Within r2SCANh, SrCdSe2 (No. 166) is found to have a volume of 26.6 Å3/atom. Within r2SCAN, Ra2PbO4 (No. 12) is found to have an enthalpy of formation of -2.03 eV per atom. Within PBE, Rb2BaBr4 (No. 122) is found to have a volume of 37.7 Å3/atom. Na2ZnAlF7 weberite was studied in the RPA on the volume (on PBEsol's orbitals), where its volume in the random-phase approximation equals 12.09 Å3/atom. When it is measured, the volume is 11.93 Å³/atom (diffraction).